Calculated properties

According to r²SCAN, Cu3Sc2Zn (space group P-3m1) has a resistivity times mean free path, ρλ (along c) of 8.414 10⁻¹⁶ Ω m².

According to GGA-PBEsol, ScRh2NiB (space group P4/mmm) (remark: without LO-TO splitting) has a highest zone-center phonon frequency of 633 cm⁻¹.

At the HSE level, OTi4 (space group Pm-3m) (at the lattice parameters of Zr4O) shows a calculated band gap of 0.00 eV.

According to PET-MAD-S 1.6 (machine-learned potential), InMg7 (space group P-6m2) (remark: without LO-TO splitting) has a highest zone-center phonon frequency of 259 cm⁻¹.

According to r2SCAN+rVV10, TeOBr2I2 (space group C2/m) (remark: without LO-TO splitting) has a highest zone-center phonon frequency of 224 cm⁻¹.

As measured, AgAlS2 (P3m1) has a volume of 18.14 Å³/atom (diffraction). At the SCAN+rVV10 level, silver aluminium sulfide (AgAlS2) (space group P3m1) shows a volume of 18.0 Å³ per atom.

According to GGA-PBEsol, ordered Mg0.4Zn0.6S (space group I-4m2) (at the lattice parameters of Mg2Zn3Se5) has a lowest optical phonon at the zone centre (negative if imaginary) of 57.28 cm⁻¹, a mean electronic relative permittivity of 5.336, a long-wavelength refractive index (mean over directions) of 2.310 and a birefringence (extraordinary less ordinary index) of -0.037.

At the HSE level, CaAgCdSi2 (space group I-4m2) shows a bulk modulus of 70 GPa.

At the GGA-PBEsol level, KNaCdSe2 (space group I-4m2) shows a calculated smallest direct gap of 0.940 eV.

At the LDA level, Ti6WMoC4 (space group R3m) shows a volume of 12.3 Å³ per atom.

According to B3LYP, ZnCd3STe3 (space group R3m) has a calculated smallest direct gap of 1.432 eV.

According to PET-MAD-S 1.6 (machine-learned potential), Al5Ge (space group Cmmm) has a volume of 16.3 Å³ per atom.

According to r2SCAN-L, W2Zr3 (space group I4/mmm) has a formation energy of 0.21 eV per atom.

At the r²SCAN level, LaLuSeS (space group Cm) shows a lattice constant a of 6.907 Å, a lattice constant b of 3.985 Å, a lattice constant c of 7.268 Å, a density of 7.435 g/cm³, a mean distance to the nearest neighbour of 2.775 Å and a mean distance from Lu to its 6 nearest neighbours of 2.757 Å.

According to vdW-DF2, Cd2PbSeTe2 (space group P3m1) has a density of states within about 0.2 eV of the Fermi level of 0.238 states/eV per atom.

At the SCAN+rVV10 level, Cs2InSb (space group Amm2) shows a calculated band gap of 0.29 eV.

At the r²SCAN level, Cd4PbTe5 (space group R3m) (remark: without LO-TO splitting) shows a highest zone-center phonon frequency of 153 cm⁻¹.

At the TASK level, AgAlMg2Te4 (space group I-42m) shows a calculated band gap of 3.31 eV.

According to PET-OMat-S (machine-learned potential), HfMoTi2Si4 (space group Pm) has a lowest optical phonon at the zone centre (negative if imaginary) of 138.5 cm⁻¹.

At the HISS level, LaNi2Si (space group R-3m) shows a calculated band gap of 0.00 eV.

At the HSE06+D3 level, O1-nickel dioxide (space group P-3m1) (under +3.6% shear between [1-100] and [0001]) shows a calculated smallest direct gap of 2.832 eV, an energy relative to the unstrained cell of 0.205 meV/atom and a shear stress of 0.170 GPa.

At the r²SCAN level, Pb4SSe2Te (space group R3m) shows a lowest optical phonon at the zone centre (negative if imaginary) of 17.32 cm⁻¹.

At the GGA-PBEsol level, KLiBe2As2 (space group P-3m1) shows a hole mass (harmonic mean over directions) of 0.347 m_e, a shear modulus (Hill average) of 31.58 GPa, a Young's modulus (Hill average) of 74.98 GPa, an elastic constant C11 of 153.0 GPa and an elastic constant C12 of 30.37 GPa.

According to r²SCAN, wurtzite-stannite CdCu2S4Si (remark: without LO-TO splitting) has a highest zone-center phonon frequency of 518 cm⁻¹.

At the MACE-MPA-0 (machine-learned potential) level, Al2O6SnZn (space group R3) shows a bulk modulus of 183 GPa.

According to r²SCAN, Ni8N (space group Fm-3m) has a formation energy of 0.08 eV per atom.

According to r2SCAN+SOC, dititanium oxide (Ti2O) (space group Pnnm) has a density of states within about 0.2 eV of the Fermi level of 0.339 states/eV per atom.

According to MEAM (force field), Cr3Si-type PtTi3 (-1% biaxial strain parallel to (111)) has a lowest optical phonon at the zone centre (negative if imaginary) of 105.9 cm⁻¹.

At the LDA level, CGe2Si2Sn (space group I-4m2) shows a calculated band gap of 0.00 eV.

According to GGA-PBEsol, CoMn2Ni3 (space group P2/m) (remark: not the ground state) has a formation energy of 0.03 eV per atom.

At the GGA-PBEsol level, AsGa2InP2 (space group I-4m2) (at 2 GPa) (remark: without LO-TO splitting) shows a highest zone-center phonon frequency of 357 cm⁻¹.

At the PET-OMat-S (machine-learned potential) level, BaCuSn (space group Imm2) shows a lowest optical phonon at the zone centre (negative if imaginary) of 60.50 cm⁻¹.